{"formula": "CaMn3O6", "sg": "R3, no. 146", "xc": "LDA+U", "largest local spin magnetic moment μ_spin [Bohr magnetons]": 4.540}
{"formula": "RbFeSe2", "sg": "C2/c, no. 15", "case": "under biaxial strain of +1.6% in the (010) plane", "xc": "HSE12s", "largest local spin magnetic moment μ_spin [Bohr magnetons]": 3.893, "observed": "unstrained RbFeSe2 (C2/c): ordered moment 2.66 μB (powder, for Fe, neutron diffraction)"}
{"formula": "Cu2TiSnO6", "sg": "Pmm2, no. 25", "xc": "rSCAN", "remark": "not the ground state", "largest local spin magnetic moment μ_spin [Bohr magnetons]": 0.655}
{"formula": "CdMnCr4Se8", "sg": "F-43m", "case": "on the lattice of MgMnCr4Se8", "xc": "mBEEF", "largest local spin magnetic moment μ_spin [Bohr magnetons]": 4.386}
{"formula": "ordered CuSn0.5Si0.5O3", "sg": "Pmm2, no. 25", "xc": "HISS", "remark": "not the ground state", "largest local spin magnetic moment μ_spin [Bohr magnetons]": 0.799}
{"formula": "NaMnCl3", "sg": "R-3", "case": "-1.5% biaxial strain in the (11-20) plane", "xc": "DFT (r2SCAN)", "largest local spin magnetic moment μ_spin [Bohr magnetons]": 4.564, "strain energy per atom [meV atom⁻¹]": 1.615, "avg. in-plane stress (+ = tension) [GPa]": -0.750}
{"formula": "Sr2IrRuFe2Si4", "sg": "C222", "xc": "DFT (LDA)", "remark": "doubtful", "largest local spin magnetic moment μ_spin [Bohr magnetons]": 0.000}
{"formula": "YCrF6", "sg": "R-3, no. 148", "xc": "PBEsol+SOC", "largest local spin magnetic moment μ_spin [Bohr magnetons]": 2.807, "largest orbital moment magnitude on any atom [Bohr magnetons]": 0.040}
{"formula": "Fr2Mn2BrCl5", "sg": "Amm2", "case": "+2.4% uniaxial strain along [100]", "xc": "r2SCAN+rVV10", "remark": "not the ground state", "largest local spin magnetic moment μ_spin [Bohr magnetons]": 4.556, "strain energy per atom [meV atom⁻¹]": 2.655, "longitudinal stress in uniaxial tension (+) or compression (−) [GPa]": 1.191}
{"formula": "Cs2MoF5", "sg": "P4/mmm, no. 123", "case": "under biaxial strain of +0.75% in the (001) plane", "xc": "hybrid DFT (HSE06)", "remark": "not the ground state", "largest local spin magnetic moment μ_spin [Bohr magnetons]": 1.966, "strain energy per atom [meV atom⁻¹]": 0.285, "avg. in-plane stress (+ = tension) [GPa]": 0.242}
{"formula": "MnPtO4", "sg": "I41md, no. 109", "xc": "hybrid DFT (HSE06)", "remark": "not the ground state", "largest local spin magnetic moment μ_spin [Bohr magnetons]": 2.898}
{"formula": "PdNiBr6", "sg": "R-3, no. 148", "xc": "revTPSS", "remark": "not the ground state", "largest local spin magnetic moment μ_spin [Bohr magnetons]": 1.253}
{"formula": "GdVO4", "sg": "P2/c, no. 13", "case": "constrained to the GdTaO4 lattice", "xc": "r2SCANh", "largest local spin magnetic moment μ_spin [Bohr magnetons]": 6.957}
{"formula": "SnMn2S6", "sg": "P-3m1, no. 164", "case": "constrained to the TiMn2S6 lattice", "xc": "DFT (r2SCAN)", "largest local spin magnetic moment μ_spin [Bohr magnetons]": 3.186}
{"formula": "CsErS2", "sg": "R-3m, no. 166", "case": "under biaxial strain of -2.4% in the (0001) plane", "xc": "DFT-PBEsol", "largest local spin magnetic moment μ_spin [Bohr magnetons]": 2.794, "strain energy per atom [meV atom⁻¹]": 8.510, "avg. in-plane stress (+ = tension) [GPa]": -2.112}
{"formula": "NaTbO2", "sg": "I41/amd, no. 141", "case": "under biaxial strain of -0.5% in the (001) plane", "xc": "HISS", "largest local spin magnetic moment μ_spin [Bohr magnetons]": 5.908, "strain energy per atom [meV atom⁻¹]": 0.548, "avg. in-plane stress (+ = tension) [GPa]": -1.257}
{"formula": "CaMnS2O8", "sg": "C2/m, no. 12", "xc": "hybrid DFT (HSE06)", "largest local spin magnetic moment μ_spin [Bohr magnetons]": 4.435}
{"formula": "AgMn2InTe4", "sg": "I-42m, no. 121", "case": "under biaxial strain of +1.5% in the (001) plane", "xc": "mBJ", "largest local spin magnetic moment μ_spin [Bohr magnetons]": 4.184}
{"formula": "VSeBr", "sg": "P21/m", "case": "at 6 GPa", "xc": "HISS", "largest local spin magnetic moment μ_spin [Bohr magnetons]": 2.069}
{"formula": "Ca2Fe2OS2F2", "sg": "I4/mmm", "xc": "hybrid DFT (HSE06)", "largest local spin magnetic moment μ_spin [Bohr magnetons]": 3.467}
{"formula": "Fr2MoCuI6", "sg": "Fm-3m, no. 225", "case": "pressurized to 1 GPa", "xc": "DFT (r2SCAN)", "remark": "not the ground state", "largest local spin magnetic moment μ_spin [Bohr magnetons]": 2.571}
{"formula": "ZnMnF6", "sg": "R-3", "case": "on the lattice of ZnIrF6", "xc": "DFT-PBEsol", "largest local spin magnetic moment μ_spin [Bohr magnetons]": 2.497}
{"formula": "Sm2O2S", "sg": "P-3m1, no. 164", "xc": "hybrid DFT (HSE06)", "largest local spin magnetic moment μ_spin [Bohr magnetons]": 4.895}
{"formula": "Li2CoSnS4", "sg": "I-42m, no. 121", "xc": "AM05", "largest local spin magnetic moment μ_spin [Bohr magnetons]": 2.228}